First-principles data

| Compound | Symmetry | Method | Atomic volume [Å³/atom] | measured |
|---|---|---|---|---|
| zinc-blende CdSe | F-43m | PBEsol | 28.1 | CdSe (P63mc): volume 28.05 Å³/atom (diffraction) |
| Sn7Ni2Nd3 | No. 65 | r2SCAN | 24.0 | - |